First-principles data

Al5GaN5As (P1, no. 1), -1.2% isotropic strain within the (001) plane
functional: r2SCAN+D3(BJ)-ATM
mean electron mass: 0.27 m_e

bismuth antimonide (BiSb) (R3m, no. 160)
functional: r²SCAN
volume: 34.2 Å³/atom

Ti2AuAg (I4/mmm)
functional: r²SCAN
volume: 16.7 Å³/atom

AgSn (R-3m, no. 166)
functional: revTPSS
energy of formation: -0.03 eV/atom

Sr2CrTaO6 (I4/m)
functional: r²SCAN
remark: not the ground state
lattice constant a: 5.572 Å
lattice constant c: 7.933 Å
density: 6.799 g/cm³
mean distance to the nearest neighbour: 2.115 Å
experiment: a = 5.575, c = 7.881 Å (295 K, neutron powder diffraction)

fct CoPt, 120-degree spiral spin configuration
functional: SOGGA
net moment: 0.00 μB/atom
experiment: CoPt (P4/mmm): net moment 1.2 μB/atom

PdNiSn6 (P-1, no. 2)
functional: HSE06
volume: 23.7 Å³/atom

RhSn2 (I4/mcm, no. 140), +2% isotropic strain within the (110) plane
functional: PBEsol
volume: 19.9 Å³/atom
experiment: unstrained RhSn2 (I4/mcm): volume 19.25 Å³/atom (diffraction)

La3MnSb5 (P63/mcm, no. 193)
functional: HSE06
density of states within about 0.4 eV of the Fermi level: 0.348 states/eV per atom
spin polarisation near the Fermi level: 31.74 %
largest spin moment on one atom: 4.062 μB

ilmenite-type ZnGeO3 (R-3), +1.5% shear strain between [1-100] and [0001]
functional: r²SCAN
remark: doubtful
hole mass (harmonic mean over directions): 2.191 m_e

BeHg4Se3S2 (Imm2, no. 44), P = 1 GPa
functional: r²SCAN
lattice constant a: 4.029 Å
lattice constant b: 4.075 Å
lattice constant c: 30.40 Å
density: 7.401 g/cm³
mean distance to the nearest neighbour: 2.499 Å
shortest distance from S to its first shell of neighbours: 2.237 Å

BeZn2Te2Se (Cm)
functional: PET-MAD-S 1.6 (machine-learned potential)
volume: 24.6 Å³/atom

Co5AgAl6 (Cmmm)
functional: r²SCAN
density of states within about 0.4 eV of the Fermi level: 0.343 states/eV per atom
spin polarisation near the Fermi level: 24.16 %
largest spin moment on one atom: 0.904 μB

antiperovskite Sr3SnO (Pm-3m), +4.5% shear strain between [110] and [001]
functional: optB88-vdW
energy relative to the unstrained cell: 7.065 meV/atom
shear stress: 1.851 GPa

Cd3Be2STe4 (Cm, no. 8)
functional: HSE06
lattice constant a: 14.08 Å
lattice constant b: 4.237 Å
lattice constant c: 10.47 Å
density: 5.418 g/cm³
mean distance to the nearest neighbour: 2.477 Å
β of the conventional cell: 118.2 °

Fe4Co4PtNi (Amm2, no. 38)
functional: PBEsol
volume: 11.2 Å³/atom